Computed values

| compound | space group | system | method | result | observed |
|---|---|---|---|---|---|
| hexagonal boron phosphide | P63/mmc | - | PBEsol | formation energy 0.7 eV per atom | BP (F-43m): formation enthalpy -115 kJ/mol, or -0.598 eV per atom (give or take 0.024, from β-rhombohedral boron and white phosphorus, at 298 K, by fluorine combustion calorimetry) |
| hexagonal Li8GeO6 | P63cm | uniaxial strain ε = +4.5% along [1-100] | r²SCAN | volume 9 Å³ per atom | unstrained Li8GeO6 (P63cm): volume 9.37 Å³/atom (diffraction) |